Computed values

compound & space group & system & functional & remark & result & measured \\
\hline
Si8Ge7C & #6 & - & DFT-PBEsol & doubtful: it includes the strain energy of another functional's geometry & energy of mixing ΔE_mix (reference states: SiGe and SiC, both in space group Pm) 68.67 meV/atom & - \\
Sr2CN2Cl2(010) & #12 & 6.3 Å slab & HSE06@PBE & - & calculated minimum direct band gap 4.088 eV & - \\
fcc cobalt(111) & - & 18.3 Å slab & DFT-PBE & - & γ_surf 2.06 J/m^2 & Co (Fm-3m): mean surface energy 1.95 J/m² (solid at melting point) \\
GeSiO4(110) & #20 & 10.0 Å slab & MACE-MPA-0 (machine-learned potential) & - & γ_surf 1.06 J/m^2 & - \\
AgAu & #123 & - & DFT (r2SCAN) & - & atomic volume 17.4 Å³/atom & - \\
GaBAsSb & R3m & (11-20) surface, 3.8 Å film & DFT-PBE & doubtful: it includes the strain energy of another functional's geometry & γ_surf 0.54 J/m^2 & - \\
MgCd2Zn2Te5 & #160 & - & r2SCAN+D3(BJ) & - & average electron effective mass 0.12 m_0 & - \\
AlB2-type LuB2 & P6/mmm & - & MACE-MPA-0 (machine-learned potential) & - & atomic volume 11.2 Å³/atom & volume 11.26 Å³/atom (diffraction) \\
TaSTe & R3m & sheet, 2 layers & r2SCAN+D3(BJ) & doubtful & workfunction 4.97 eV & - \\
Al2NP(11-20) & #160 & 3.4 Å slab & PET-OMat-S (machine-learned potential) & - & γ_surf 0.40 J/m^2 & - \\
tantalum pentoxide(010) & #65 & 6.5 Å slab & DFT-PBE & - & CBM depth below vacuum 3.54 eV & Ta2O5 (phase not stated): electron affinity 3.3 eV \\
In2GaP2Sb(11-20) & #156 & 6.4 Å slab & WC & - & calculated energy band gap 0.50 eV & - \\
molybdenum & - & substitutional W impurity (W_Mo), x_W = 3.12% & DFT (r2SCAN) & doubtful & DOS within ~0.4 eV of EF 0.629 states/eV per atom & - \\
zinc oxide & - & thin film exposing the (10-10) face, ~11 Å thick, outermost Zn replaced by Ni & optB88-vdW & - & workfunction 5.57 eV & - \\
WMo3Te8 & Pmm2 & neutral Mo vacancy (site 2 of 3), 24-atom cell, from the pure elements & DFT-PBEsol & doubtful: it includes the strain energy of another functional's geometry & ΔEf 3.33 eV & - \\
InScAl2O6(001) & #14 & 10.3 Å slab & DFT-PBE & - & CBM depth below vacuum 5.13 eV & - \\
Al4Sb3As & #215 & Al-site Si (Si_Al), substitution level 1/16 & DFT-PBEsol & - & substitutional energy 1.44 eV & - \\
In2AlAs3(11-20) & #156 & 6.4 Å slab & HSEsol & - & calculated minimum direct band gap 1.314 eV & - \\
NiSO & #160 & isolated sheet, 2-layer-thick film & rev-vdW-DF2 & doubtful & cleavage energy 0.18 J/m^2 & - \\
FeCo3 & #10 & - & SevenNet-0 (machine-learned potential) & - & heat of formation 0.01 eV per atom & - \\
CrMnAs2 & - & thin film exposing the (010) face, ~12 Å thick, indexed on the ordered crystal's axes, outermost Cr replaced by Fe & DFT (r2SCAN) & - & net magnetization 1.19 μ_B/atom & - \\
ferroelectric sodium nitrite(100) & - & 5.3 Å slab & HSE06@PBE & - & CBM depth below vacuum 2.33 eV & - \\
scheelite-type lead molybdate(001) & - & 15.4 Å slab & DFT-PBE & - & CBM depth below vacuum 4.43 eV & - \\
zincblende gallium nitride(110) & - & 6.4 Å slab & DFT-PBE & - & CBM depth below vacuum 4.14 eV & GaN (P63mc): electron affinity 4.1 eV (n-type) \\
Sc2Sb2SeTe5(010) & #8 & 6.0 Å slab & DFT-PBE & - & ionization potential 4.85 eV & - \\
dihafnium silicide & - & thin film exposing the (101) face, ~10 Å thick, outermost Si replaced by Ga & DFT (LDA) & - & DOS within ~0.2 eV of EF 0.795 states/eV per atom & - \\
MgZnTe2 & R3m & Al substituting for Zn, 1 in 7 & MACE-MPA-0+D3(BJ) (machine-learned potential) & - & substitutional energy 0.34 eV & - \\
yttrium fluoride & #62 & - & DFT-PBE & - & atomic volume 12.8 Å³/atom & volume 11.95 Å³/atom (diffraction) \\
TaNSe(001) & #14 & 8.4 Å slab & r2SCAN+rVV10 & doubtful: it includes the strain energy of another functional's geometry & γ_surf 1.34 J/m^2 & - \\
Sc2InN3 & P-3m1 & neutral N vacancy (site 2 of 4), 36-atom cell, from the pure elements & DFT-PBE & - & ΔEf 1.21 eV & - \\
MnP-type palladium monogermanide(001) & - & 6.2 Å slab & PET-OMAD-S (machine-learned potential) & - & γ_surf 1.27 J/m^2 & - \\
gamma-gallium selenide & - & - & PBE+D3(BJ) & - & heat of formation -0.57 eV per atom & GaSe (phase not stated): formation enthalpy -146.4 kJ/mol (298 K) \\